formula & space group & system & measured & functional & remark & result \\
\hline
ZnTe (zinc telluride) & - & +1% uniaxial strain along [111] & unstrained ZnTe (F-43m): volume 28.08 Å³/atom (diffraction) & PBEsol & - & V/N 28.1 A^3/atom \\
AlInAsBi & Pmm2 & - & - & LDA & without LO-TO splitting & highest Γ-point phonon frequency 312 cm⁻¹ \\
Zn4SSe2Te & I-42m & - & - & LDA & - & elastic tensor component C$_{13}$ 57.20 GPa; elastic tensor component C$_{33}$ 95.95 GPa; elastic tensor component C$_{44}$ 43.25 GPa; Poisson's ratio from the Hill-averaged bulk and shear moduli 0.305; longitudinal sound speed in the polycrystalline material 4.551 km s⁻¹; S-wave velocity of the polycrystalline material 2.409 km s⁻¹ \\
tetragonal Sr$_{2}$AuO$_{4}$ (strontium gold oxide) & I4/mmm, no. 139 & - & - & r²SCAN+rVV10 & - & computed energy gap 0.00 eV \\
monoclinic Pt$_{2}$Na$_{2}$P$_{2}$S$_{7}$O & Cm, no. 8 & - & - & r²SCAN & doubtful & electron effective mass m* 0.88 m_0 \\
In2Ga2N3As & Pmm2 & +1.2% biaxial strain in the (010) plane & - & PBEsol & without LO-TO splitting & highest Γ-point phonon frequency 536 cm⁻¹ \\
monoclinic SrSbS$_{2}$Cl & C2/m, no. 12 & - & - & PET-MAD-S 1.6 (machine-learned potential) & - & V/N 29.3 A^3/atom \\
SrZnAsF & P4/nmm & - & - & r²SCAN & without LO-TO splitting & highest Γ-point phonon frequency 296 cm⁻¹ \\
monoclinic ordered Ge$_{0.625}$Si$_{0.375}$ & Cm, no. 8 & +2% biaxial strain in the (010) plane & - & r²SCAN & - & lowest optical phonon frequency at Γ (imaginary shown as negative) 77.67 cm⁻¹ \\
orthorhombic WAlSe$_{4}$ (tungsten aluminum selenide) & Cmmm, no. 65 & - & - & r²SCAN & - & DOS near E$_{F}$ (about ±0.4 eV) 0.584 states/eV per atom; max. Γ phonon freq. (computed cell) 353.2 cm⁻¹ \\
orthorhombic CsKNa$_{2}$C$_{4}$ (cesium potassium sodium carbide) & Pmm2, no. 25 & - & - & PBEsol & - & static relative permittivity 8.7 \\
orthorhombic ordered Mg$_{0.25}$Zn$_{0.75}$Se & Amm2, no. 38 & - & - & r²SCAN & - & V/N 24.8 A^3/atom \\
tetragonal ordered Hf$_{0.5}$Zr$_{0.5}$Mo & P4/mmm, no. 123 & - & - & PBEsol & - & basal-plane ρλ 4.303 10⁻¹⁶ Ω m²; c-axis resistivity scaling figure of merit (ρ$_{0λ}$) 4.129 10⁻¹⁶ Ω m² \\
monoclinic VTa$_{2}$Nb$_{2}$ intermetallic & C2/m, no. 12 & - & - & PBEsol & - & DOS near E$_{F}$ (about ±0.2 eV) 1.506 states/eV per atom; Voigt–Reuss–Hill shear modulus 48.31 GPa; Young's modulus E in the Hill approximation 133.8 GPa; Poisson's ratio from the Hill-averaged bulk and shear moduli 0.384; longitudinal sound speed in the polycrystalline material 4.651 km s⁻¹; S-wave velocity of the polycrystalline material 2.017 km s⁻¹ \\
monoclinic AgAuSnO$_{2}$ (silver gold tin oxide) & C2/c, no. 15 & - & - & MACE-MPA-0 (machine-learned potential) & - & elastic Debye temperature θ$_{D}$ 145.0 K \\
hexagonal V$_{3}$N (vanadium nitride) & P6$_{3}$22, no. 182 & on the lattice of Fe3N & - & HSE06 & - & lowest optical phonon frequency at Γ (imaginary shown as negative) -71.63 cm⁻¹ \\
cubic ordered In$_{0.75}$Ga$_{0.25}$ & Pm$\bar{3}$m, no. 221 & on the lattice of Mg3Ga & - & PET-OMAD-S (machine-learned potential) & - & lowest optical phonon frequency at Γ (imaginary shown as negative) 69.28 cm⁻¹ \\
rhombohedral ZnSiS$_{3}$ & R$\bar{3}$, no. 148 & - & - & r²SCAN+D3(BJ)-ATM & doubtful: it includes the strain energy of another functional's geometry & heat of formation -0.72 eV atom⁻¹ \\
Cs2V2Br5Cl & Amm2 & - & - & HSE06 & not the ground state; without LO-TO splitting & highest Γ-point phonon frequency 284 cm⁻¹ \\
YSbO3 & R3m & - & - & LAK & doubtful & directionally averaged hole effective mass (harmonic mean) 2.047 m_0 \\
orthorhombic CoRh$_{3}$Fe$_{2}$Ga$_{2}$ intermetallic & Fmmm, no. 69 & - & - & r²SCAN+rVV10 & - & heat of formation -0.43 eV atom⁻¹ \\
rhombohedral SrAl$_{2}$SnO$_{6}$ (strontium aluminum tin oxide) & R3, no. 146 & - & - & HSE06 & - & max. Γ phonon freq. (computed cell) 756.1 cm⁻¹ \\
trigonal Bi$_{4}$Sb$_{2}$S$_{3}$ & P$\bar{3}$m1, no. 164 & +1.5% biaxial strain in the (0001) plane & - & rVV10 & without LO-TO splitting & highest Γ-point phonon frequency 199 cm⁻¹ \\
rhombohedral Ca$_{2}$Sr$_{6}$N$_{4}$Se & R3m, no. 160 & +1.6% biaxial strain in the (0001) plane, other dimensions held & - & HSE06 & - & lowest optical phonon frequency at Γ (imaginary shown as negative) 62.91 cm⁻¹ \\